KLiZnTe2 (space group I-4m2) | PBEsol | electron effective mass 0.16 m_e
Ti2NbV3N6 (space group R3) | PBEsol (remark: without LO-TO splitting) | highest zone-center phonon 639 cm-1
CaMgCd2O4 (space group Cmmm) | HSE06 | formation energy -1.9 eV/atom
InAl5As3P3 (space group P3m1), -1% biaxial strain in the (0001) plane | r2SCAN+D3(BJ) | theoretical smallest direct gap 1.814 eV
Cu2CdSiS2TeSe (space group P1) | PBEsol | formation energy -0.4 eV/atom
Mn3ZnS2Te2 (space group Pm), +3.6% shear strain between [001] and [010] | PBEsol+DMFT | largest lasting moment of a d shell in the paramagnet 4.826 μB | largest instantaneous moment of a d shell 4.843 μB
BeC2 (beryllium dicarbide) (space group P4_2/mnm) | BEEF-vdW (remark: without LO-TO splitting) | highest zone-center phonon 1942 cm-1
AgAlTe2 (space group I-42d), -1.6% uniaxial strain along [110] | Hartree-Fock | theoretical smallest direct gap 8.025 eV [experiment: unstrained AgAlTe2 (I-42d): band gap = 2.27 eV (300 K, room-temperature measurement quoted from Tell et al.)]